DFT results

Ti<sub>4</sub>GeC<sub>2</sub>P (P-6m2), neutral Ti monovacancy (V<sub>Ti</sub>) (site 2 of 2), pure-element reservoirs, 32-atom supercell
functional: PET-OMat-S (machine-learned potential)
formation energy: 4.6 eV

fergusonite LaNbO4 (C2/c)
functional: DD-RSH-CAM
calculated widest gap near the Fermi level: 6.380 eV
calculated gap between filled and empty levels: 6.380 eV
lab value: band gap = 4.35 eV (monoclinic fergusonite, powder, UV-vis diffuse reflectance)

Y<sub>2</sub>Sn<sub>3</sub>Sb (yttrium tin antimonide) (I4<sub>1</sub>/amd), Ge at the Sn position (Ge<sub>Sn</sub>) (12-fold site), on 1 of 12 sublattice sites
functional: DFT-LDA
remark: doubtful: it includes the strain energy of another functional's geometry
substitution energy: 0.0 eV

(010)-oriented SrBiO<sub>2</sub>Cl surface (P2<sub>1</sub>/m), 6.3 Å thick film
functional: TM
remark: doubtful: it includes the strain energy of another functional's geometry
surface energy: 0.6 J/m2

Li<sub>2</sub>TlAlSe<sub>4</sub> (lithium thallium aluminum selenide) (I-4), neutral Tl monovacancy (V<sub>Tl</sub>), 40-atom host supercell
functional: mTASK
net spin moment of the cell: 0.996 μB
largest spin moment on one atom: 0.298 μB

Ba-Mg-Cu compound BaMgCu<sub>2</sub> (R-3m), (11-20) slab, 4.5 Å thick film
functional: HSE
work function: 2.9 eV

RbLaS2 (No. 166)
functional: GGA-PBEsol
volume: 30 Å³/atom
lab value: volume = 30.54 Å³/atom (293 K, diffraction)

(100)-oriented PdGeBi surface (C2/m), 4.4 Å thick film
functional: r²SCAN
density of states within about 0.2 eV of the Fermi level: 0.474 states/eV per atom

LaAg (Pnma)
functional: r²SCAN
density: 7.159 g/cm³
mean distance to the nearest neighbour: 3.084 Å
lattice constant a: 7.739 Å
lattice constant b: 4.961 Å
lattice constant c: 5.963 Å
mean distance from Ag to its 9 nearest neighbours: 3.195 Å

double perovskite Sr2AlTaO6 (Fm-3m), Ag substituting for Ta, 1 in 4
functional: r²SCAN
substitution energy: 13.7 eV

Ti2PtAgAl2 (P-6m2), (11-20) surface, 4.4 Å film
functional: r²SCAN
surface energy: 1.7 J/m2

(10-10)-oriented Pd<sub>6</sub>Ge<sub>2</sub>As surface (P-62m), 11.9 Å thick film
functional: r2SCAN+rVV10
surface energy: 1.7 J/m2

Sr-Ag compound Sr<sub>7</sub>Ag<sub>3</sub> (P6<sub>3</sub>mc), In at the Ag position (In<sub>Ag</sub>), on 1 of 12 sublattice sites
functional: HSE
substitution energy: -0.3 eV

GdNi<sub>4</sub>As<sub>2</sub> (gadolinium nickel arsenide) (P4<sub>2</sub>/mnm), (001) slab, 9.3 Å thick film
functional: GGA-PBEsol
mean distance to the nearest neighbour: 2.401 Å
distance between the film's outermost nuclei: 7.695 Å
shortest distance between two atoms: 2.270 Å

Cu3AsS4 (I-42m), N substituting for S, 1 in 16
functional: HISS
density of states within about 0.4 eV of the Fermi level: 0.236 states/eV per atom

Ti4SnN2O (P-6m2), (11-20) surface, 6.1 Å film
functional: HISS
calculated band gap: 0.0 eV